MoSi2-type Zr2Pd
functional: r²SCAN+rVV10
elastic modulus C13: 109.3 GPa
elastic modulus C33: 160.2 GPa
elastic modulus C44: 66.24 GPa
Poisson's ratio (Voigt–Reuss–Hill average): 0.326
longitudinal sound velocity vl (polycrystalline): 5.031 km/s
S-wave velocity of the polycrystalline material: 2.558 km/s

TlAlSb2 (P-4m2), +3% shear deformation between [100] and [001]
functional: r²SCAN
computed electronic band gap: 0.00 eV

Ge3Si7 (Imm2), under biaxial strain of +3% in the (001) plane, other dimensions fixed
functional: revTPSS
electron effective mass m*: 0.26 m0

Y3BiO4Se2 (Amm2), under biaxial strain of +1% in the (010) plane, other dimensions fixed
functional: r²SCAN
remark: doubtful: the k-points may have missed a band edge, or a crossing of bands
mh* (harmonic average over directions): 0.732 m0

cubic PbTiO3 (Pm-3m), started as Pmmm
functional: PBE
remark: doubtful: it includes the strain energy of another functional's geometry
formation energy: -2.26 eV atom⁻¹
observed: PbTiO3 (P4mm): formation enthalpy = -1191 kJ/mol (single crystal, 298 K, Knudsen effusion mass spectrometry with DSC heat capacities)

GaAl2N3 (P3m1), +1% (0001) biaxial strain
functional: PBEsol
unit-cell parameter a: 3.167 Å
unit-cell parameter c: 15.08 Å
theoretical density: 4.200 g/cm^3
⟨dNN⟩: 1.912 Å
min. Al–1NN distance: 1.902 Å
maximum distance from Al to its first-shell neighbors: 1.915 Å

CoNi3Ge2Si2 (Pm), +3% biaxial strain in the (001) plane
functional: PBEsol
computed electronic band gap: 0.00 eV

Ni2GeSi (Pmc21)
functional: SevenNet-0 (machine-learned potential)
K0: 148 GPa